DFT results

Mg2CrTaN4 [P2/m] was studied in TASK, where its maximum atom-resolved spin moment equals 2.946 μ_B.
SrMnAs2 [I4/mmm] (at 1.5 GPa) was studied in PBEsol, where its maximum atom-resolved spin moment equals 3.000 μ_B.
tetragonal MnFrP [P4/nmm] was studied in PBEsol, where its maximum atom-resolved spin moment equals 2.762 μ_B.
Within PBE+U, monoclinic V3FeAg2O10 [Pm] is found to have a maximum atom-resolved spin moment of 4.210 μ_B.
Within SCAN0, rhombohedral CrRbSe2 [R-3m] (↑↑ spin arrangement) is found to have a maximum atom-resolved spin moment of 3.232 μ_B.
Within HSE06, rhombohedral lanthanum orthoferrite (LaFeO3) [R-3c] (↑↑ spin arrangement) is found to have a maximum atom-resolved spin moment of 4.245 μ_B. In experiments on LaFeO3 (Pnma), the ordered moment is 4.65 μB (for Fe, 43 K, neutron powder diffraction).
Within r2SCAN+rVV10, La4Ga3FeO12 [P-1] is found to have a maximum atom-resolved spin moment of 4.022 μ_B.
cubic UCs2I6 [Fm-3m] was studied in PBEsol+SOC, where its maximum atom-resolved spin moment equals 1.702 μ_B and its largest magnitude of the atomic orbital moment μL equals 3.353 μ_B.
cubic CoUBa2O6 [Fm-3m] was studied in r²SCAN, where its maximum atom-resolved spin moment equals 2.568 μ_B.
tetragonal MnMgRb2F6 [P4/mmm] (+0.5% biaxial strain parallel to (001)) was studied in HSE06 (remark: not the ground state), where its maximum atom-resolved spin moment equals 4.652 μ_B, its strain energy equals 0.155 meV/atom and its average in-plane stress (σxx + σyy)/2 (tensile > 0) equals 0.643 GPa.
SrCaFeN2 [C2/m] (-0.75% uniaxial strain along [100]) was studied in MS2, where its maximum atom-resolved spin moment equals 2.661 μ_B.
monoclinic IrBa3O6 [C2/m] (-2.4% biaxial strain parallel to (010)) was studied in mBEEF, where its maximum atom-resolved spin moment equals 1.578 μ_B.